How well do first-principles methods describe Eu3Ga2 (C2/c)?

Volume. Experiment gives 30.24 Å³/atom (diffraction). Calculations give 28.47 Å³/atom with r2SCAN.